At the LDA level, Ga5NAs4 in Imm2, no. 44 (remark: doubtful: it includes the strain energy of another functional's geometry) shows an energy of formation of -0.33 eV/atom.

According to PBEsol, BaTa2Se6 in P-31m, no. 162 (remark: doubtful) has a hole mass (harmonic mean over directions) of 0.387 m_e.

According to PET-OMat-S (machine-learned potential), NaLaSe2 in R-3m, no. 166 has a volume of 29.0 Å³/atom.

According to MACE-MPA-0 (machine-learned potential), Fe7Al2 in P-3m1, no. 164 (+2.4% biaxial strain in the (0001) plane) has a volume of 12.5 Å³/atom.

According to r2SCAN, Rb2LiTlI4 in P2/m has a mean electron mass of 0.55 m_e.

At the PET-OMat-S (machine-learned potential) level, delafossite PtCoO2 (+3% biaxial strain in the (10-10) plane) shows a volume of 10.9 Å³/atom.

According to HSE06, NaPbSb in P6_3mc, no. 186 (remark: doubtful: the gap is so narrow that the bands may be crossed or inverted) has a calculated band gap of 0.12 eV.

At the r2SCAN+D3(BJ)-ATM level, GaAl7N4P4 in R3m, no. 160 (remark: doubtful: it includes the strain energy of another functional's geometry) shows an energy of formation of -0.77 eV/atom.

At the r2SCAN level, MgB2GeN4 in I-42m, no. 121 (-2.4% uniaxial strain along [100]) shows a static permittivity of 11.1.

At the rVV10 level, Na2ScO6I in R-3, no. 148 shows a calculated band gap of 1.97 eV.

At the PET-OMat-S+D3(BJ) (machine-learned potential) level, Ba2LaRuO6 in R-3 (+2% uniaxial strain along [0001], other dimensions held) (remark: not the ground state; without LO-TO splitting) shows a top optical phonon of 705 cm-1.

At the WC level, Cr4N in Cmmm (at 2.5 GPa) shows a volume of 10.2 Å³/atom.

According to SevenNet-l3i5 (machine-learned potential), Ga4N2PAs in I-42m has a volume of 16.3 Å³/atom.

According to HSE06, Y2RuTe in R-3m has a lowest optical phonon at the zone centre (negative if imaginary) of 79.59 cm⁻¹.

According to rVV10, 1T-TiS2 in P-3m1 (+2% uniaxial strain along [11-20]) has a lowest optical phonon at the zone centre (negative if imaginary) of 89.80 cm⁻¹.

According to PET-OMat-S+D3(BJ) (machine-learned potential), Mg2ZnO3 in I4/mmm, no. 139 (-1.6% uniaxial strain along [001]) has an energy relative to the unstrained cell of 1.795 meV/atom and a uniaxial stress, positive in tension of -3.877 GPa.

At the SG4 level, In4HfO8 in C2/m shows a volume of 14.7 Å³/atom.

Measurements on LuSF (P4/nmm) find a = 3.694, c = 6.808 Å (293 K, powder X-ray diffraction). Measurements on LuSF (hexagonal β, P63/mmc) find a density of 6.73 g/cm³ (X-ray density). At the r2SCAN level, LuSF in P4/nmm, no. 129 shows a density of 8.169 g/cm³, a mean distance to the nearest neighbour of 2.517 Å, a lattice constant a of 3.687 Å, a lattice constant c of 6.761 Å and a mean distance from the Lu site to its 4 nearest neighbours of 2.403 Å.

According to rVV10, SnGePb in P3m1 has a volume of 35.2 Å³/atom.

According to PBEsol, ScZr4Cd in Cmmm has an energy of formation of -0.07 eV/atom.

At the r2SCAN level, InGaN2 in I-42d, no. 122 (-0.5% biaxial strain in the (001) plane) shows an energy relative to the unstrained cell of 0.441 meV/atom and a mean in-plane stress, positive in tension of -0.971 GPa.

At the HSE06 level, Sr3CaN4H2 in P1, no. 1 shows a volume of 17.1 Å³/atom.

According to r2SCAN, K3In2I5 in C2/m has a volume of 44.0 Å³/atom.

Measurements on unstrained Ni3Al (cubic Cu3Au type (L1_2), Pm-3m) find an ordered moment of 0.075 μB (for Ni, magnetisation). At the optB86b-vdW+SOC level, gamma′-Ni3Al in Pm-3m (-0.8% biaxial strain in the (001) plane) shows a density of states within about 0.2 eV of the Fermi level of 0.928 states/eV per atom, a largest spin moment on one atom of 0.230 μB and a largest orbital moment on one atom, in size of 0.013 μB.